Simulation summary

We ran DFT-PBEsol on Mg<sub>2</sub>Cd<sub>2</sub>SeTe<sub>3</sub> (R3m, #160) (remark: without LO-TO splitting) and found that its maximum zone-center phonon frequency (no LO-TO splitting) is 271 cm^-1. We ran r²SCAN+rVV10 on FeCaO<sub>2</sub> (C2/m, #12) and found that its volume per atom is 11.7 Å³/atom. Experimentally, FeCaO2 (P4/mmm) has a volume of 12.69 Å³/atom (diffraction). We ran r²SCAN+rVV10 on HfSeTe (P3m1) (at 4.5 GPa) and found that its ΔV/V<sub>0</sub> is -10.28 %. We ran DFT (LDA) on TiWTa<sub>2</sub> (F-43m, #216) and found that its volume per atom is 16.1 Å³/atom. When RbCrF6 (R-3) is calculated with DFT-HSE06 (remark: doubtful), the enthalpy of formation is -2.48 eV/atom. When A15 SnV<sub>3</sub> (Pm-3n, #223) (+1% biaxial strain in the (001) plane, other dimensions held) is calculated with DFT-HSE06 (remark: without LO-TO splitting), the maximum zone-center phonon frequency (no LO-TO splitting) is 261 cm^-1. When ordered Ge<sub>0.2</sub>Si<sub>0.8</sub>C (Cm, #8) is calculated with DFT-PBEsol, the lowest q = 0 optical phonon frequency ν<sub>opt</sub> (minus sign if imaginary) is 151.2 cm^-1. We ran DFT-PBEsol on MgAl2B6 (P6/mmm) and found that its volume per atom is 8.7 Å³/atom.